Na$_{3}$SbO$_{3}$ [I$\bar{4}$3m, #217] / DFT-PBEsol / unit cell dimension a 9.506 angstrom
PbF$_{2}$ [R$\bar{3}$m, #166], under -3% of biaxial strain in the (111) plane / DFT-PBEsol / unit cell dimension a 4.041 angstrom / length of lattice vector c 10.58 angstrom
NbSTe, 2D form / DFT-PBEsol / unit cell dimension a 3.473 angstrom / average distance from each atom to its closest neighbor 2.564 angstrom / vertical distance between the top and bottom atoms 3.354 angstrom / mean interatomic distance between tellurium and its 3 nearest neighbouring atoms 2.799 angstrom
ordered MnPSe$_{0.5}$S$_{2.5}$, 2D form / DFT-PBEsol (remark: not the ground state; doubtful) / unit cell dimension a 6.030 angstrom
ordered CdS$_{0.875}$Se$_{0.125}$ [Cmmm, #65] / DFT-PBEsol / unit cell dimension a 7.692 angstrom / b-axis length 21.74 angstrom / length of lattice vector c 3.843 angstrom
Ru / DFT-PBE / unit cell dimension a 2.721 angstrom / length of lattice vector c 4.298 angstrom [experimental value: a = 2.704, c = 4.278 Å (powder, X-ray diffraction)]
Nb$_{5}$C$_{2}$N$_{3}$ [Cm, #8], Hf dopant on a Nb site (HfNb) (site 3 of 5), 1 in 15 / DFT-PBE / unit cell dimension a 7.761 angstrom / b-axis length 3.009 angstrom / length of lattice vector c 10.07 angstrom / average of the 6 shortest interatomic distances from the doping site 2.289 angstrom / atomic volume change ΔΩ/Ω$_{0}$ 0.780 %
MoWS4 [P-6m2], under +1.6% of biaxial strain in the (0001) plane / rev-vdW-DF2 / unit cell dimension a 3.219 angstrom / length of lattice vector c 12.28 angstrom
In [Im-3m] / DFT-r2SCAN / unit cell dimension a 3.762 angstrom / mass density 7.159 g/cm³ / average distance from each atom to its closest neighbor 3.258 angstrom / shortest interatomic distance 3.258 angstrom [experimental value: In (distorted ccp, I4/mmm): density 7.31 g/cm³]
hexagonal CdS / DFT-PBEsol / unit cell dimension a 4.124 angstrom / length of lattice vector c 6.710 angstrom / mass density 4.855 g/cm³ / average distance from each atom to its closest neighbor 2.521 angstrom / shortest interatomic distance 2.521 angstrom [experimental value: a = 4.137 Å (hexagonal), density 4.82 g/cm³ (300 K)]
ordered Ta$_{1.5}$Nb$_{1.5}$CN$_{2}$ [Cm, #8] / DFT-PBEsol / unit cell dimension a 12.09 angstrom / b-axis length 2.997 angstrom / length of lattice vector c 7.517 angstrom / conventional unit cell angle β 111.1 degrees
ordered WS$_{0.75}$SeTe$_{0.25}$ [P3m1, #156], As dopant on a Se site (AsSe) (site 3 of 4), 1 in 12 / r²SCAN+D3(BJ) / unit cell dimension a 3.278 angstrom / length of lattice vector c 25.82 angstrom / average of the 3 shortest interatomic distances from the doping site 2.523 angstrom / atomic volume change ΔΩ/Ω$_{0}$ -0.254 %